compound; space group; theory; result; experiment
orthorhombic Fe5WP3; Amm2, No. 38; r2SCAN meta-GGA; B0 179 GPa; -
CsAuCd2; R3m; r2SCAN meta-GGA; heat of formation -0.23 eV atom⁻¹; -
monoclinic IrYLaO5; C2/m, No. 12; r2SCAN meta-GGA; heat of formation -2.71 eV atom⁻¹; -
trigonal Ag2AlO4B; P-3, No. 147; r2SCAN meta-GGA; "density ρ 5.88 g/cm3; E_hull (compound itself excluded from the hull) 74 meV/atom; cohesive energy per atom 5.22 eV atom⁻¹"; -
orthorhombic Fe2CrEr2Ge5; Ibam, No. 72; r2SCAN meta-GGA; "density ρ 8.52 g/cm3; E_hull (compound itself excluded from the hull) 58 meV/atom; density of states at the Fermi level 0.31 per eV per atom"; -
tetragonal ordered Mg0.25Zn0.75Ni; I4/mmm, No. 139; r2SCAN meta-GGA; "shear modulus of elasticity 62 GPa; elastic modulus 163 GPa"; -
cubic perovskite SrFeO3; Pm-3m; r2SCAN meta-GGA; "density ρ 5.66 g/cm3; E_hull (compound itself excluded from the hull) -16 meV/atom; cohesive energy per atom 5.28 eV atom⁻¹; density of states at the Fermi level 0.17 per eV per atom"; density = 5.488 g/cm³ (perovskite, from unit-cell volume)
monoclinic MnNiLu2O6; P2_1/c, No. 14; r2SCAN+U; "largest site-resolved magnetic moment 2.70 Bohr magnetons; magnetisation μ0M 0.55 T; energetic preference for ferromagnetism over the lowest-lying alternative ordering 9 meV per magnetic atom"; saturation moment per atom = 0.52 μB (2.5 K, magnetometry)
orthorhombic ordered Sb2Se2.5S0.5; Pmn2_1, No. 31; r2SCAN+rVV10; "density ρ 5.52 g/cm3; E_hull (compound itself excluded from the hull) 1 meV/atom; cohesive energy per atom 3.07 eV atom⁻¹"; -
orthorhombic Hf2MnCaSe6; Cmc2_1, No. 36; r2SCAN meta-GGA; calculated VBM–CBM gap 0.59 eV; -
tetragonal Si3S4; I-4, No. 82; r2SCAN+rVV10; "density ρ 2.31 g/cm3; E_hull (compound itself excluded from the hull) 40 meV/atom; cohesive energy per atom 4.43 eV atom⁻¹"; -
antifluorite Rb2Se; Fm-3m; diffusion Monte Carlo on cohesion (with LDA's fixed nodes); DMC cohesive energy 2.71 eV atom⁻¹; cohesive energy = 2.78 eV per atom (heats of formation)
half-Heusler IrZrSb; -; r2SCAN meta-GGA; "shear modulus of elasticity 77 GPa; elastic modulus 199 GPa"; -
orthorhombic InGeSb; Pnma, No. 62; r2SCAN+rVV10; heat of formation -0.05 eV atom⁻¹; -
orthorhombic IrO3F; Immm, No. 71; r2SCAN+rVV10; "largest site-resolved magnetic moment 0.16 Bohr magnetons; magnetisation μ0M 0.00 T; magnitude of the spin polarisation P at the Fermi energy 0.00 %; energetic preference for ferromagnetism over the lowest-lying alternative ordering -16 meV per magnetic atom"; -
monoclinic In3ScO3; C2/m, No. 12; r2SCAN meta-GGA; total magnetic moment per atom 0.00 Bohr magnetons per atom; -